DFT results

NaBa2O [#67]; DFT-HSE06; formation energy per atom -1.36 eV/atom
Ba2BiI [#166]; DFT-PBE; formation energy per atom -1.34 eV/atom
Ta2ReB6 [P-6m2]; DFT-PBE; formation energy per atom -0.55 eV/atom
Ca2Co4GaSi3 [#99]; DFT-r2SCAN; formation energy per atom -0.46 eV/atom
iron(III) oxide (Fe2O3) [#163]; r²SCAN+U; formation energy per atom -1.63 eV/atom; vs lab value: Fe2O3 (α, R-3c): formation enthalpy -824.2 kJ/mol (298 K)
BaCrAsF [#129]; DFT-r2SCAN; formation energy per atom -2.04 eV/atom
NiFe2VO6 [Pc]; DFT-r2SCAN; formation energy per atom -1.84 eV/atom
LiMgMn6O8 [#225]; DFT-r2SCAN; formation energy per atom -2.07 eV/atom
Sr3RuMoO7 [I4mm]; DFT-r2SCAN; formation energy per atom -2.48 eV/atom
VCr [Cmmm]; DFT-r2SCAN; formation energy per atom 0.06 eV/atom
Ca2AgZn [#225]; DFT-r2SCAN; formation energy per atom -0.24 eV/atom
BaYCo2O5 [#123]; r²SCAN+U+rVV10; formation energy per atom -2.39 eV/atom; vs lab value: formation enthalpy -2044 kJ/mol (with 5.018 oxygen atoms per formula unit, at 298 K, by solution calorimetry)
Rb2Co3S4 [Ibam]; DFT-r2SCAN; formation energy per atom -0.84 eV/atom
beryllium carbonate (BeCO3) [#40]; DFT-HSE06; formation energy per atom -2.00 eV/atom; vs lab value: BeCO3 (phase not stated): formation enthalpy -245 kcal/mol (298.15 K)
Cr2TeS2 [#2]; DFT-r2SCAN; formation energy per atom -0.79 eV/atom
GeB2O3F2 [#12]; r²SCAN+D4; formation energy per atom -2.37 eV/atom
LuScAs2 [#166]; DFT-r2SCAN; formation energy per atom -1.64 eV/atom
NbMnP [#62]; DFT-r2SCAN; formation energy per atom -0.86 eV/atom
BaFeAlTe4 [#44]; DFT-r2SCAN; formation energy per atom -0.69 eV/atom
manganese chloride (MnCl2) [#2]; r²SCAN+U; formation energy per atom -1.62 eV/atom; vs lab value: MnCl2 (R-3m): formation enthalpy -482.4 kJ/mol (298 K)
CsNb3S6 [#189]; r²SCAN+rVV10; formation energy per atom -1.41 eV/atom
ferrous titanate (FeTiO3) [#148], no spin; r²SCAN+U; formation energy per atom -2.28 eV/atom; vs lab value: FeTiO3 (ilmenite, R-3): formation enthalpy -1232 kJ/mol (298 K)
Zr6O [#162]; DFT-r2SCAN; formation energy per atom -0.86 eV/atom
BiGa3S6 [#146]; DFT-r2SCAN; formation energy per atom -0.63 eV/atom
Rb2MnSe2 [#72]; r²SCAN+rVV10; formation energy per atom -1.28 eV/atom
LiMnNbO4 [#74]; r²SCAN+U; formation energy per atom -2.57 eV/atom
KFe2Ni2As4 [#51]; DFT-r2SCAN; formation energy per atom -0.24 eV/atom
LiFeP2S6 [C2]; r²SCAN+rVV10; formation energy per atom -0.57 eV/atom
Gd2Y4O9 [#12]; DFT-PBE; formation energy per atom -3.49 eV/atom
manganese bromide (MnBr2) [#33]; r²SCAN+U+rVV10; formation energy per atom -1.17 eV/atom; vs lab value: MnBr2 (hexagonal, P-3m1): formation enthalpy -384.9 kJ/mol (298 K)
NaMn3Te4 [#166]; DFT-r2SCAN; formation energy per atom -0.64 eV/atom
NaFe5O8 [#216]; r²SCAN+U; formation energy per atom -1.66 eV/atom